Simulation summary

Within r²SCAN+U, LaMnRhO4 (space group P-1) is found to have a volume per atom of 11.9 Å³/atom. Ti3N (space group P-31c, #163) was studied in r2SCAN, where its volume per atom equals 13.8 Å³/atom. Within r²SCAN+U+rVV10, CuSiF6·4H2O (space group P21/c, #14) is found to have a volume per atom of 8.4 Å³/atom. In the lab, it shows a volume of 8.87 Å³/atom (296 K, diffraction). InAlO3 (space group P21/c, #14) was studied in r²SCAN+rVV10, where its volume per atom equals 10.5 Å³/atom.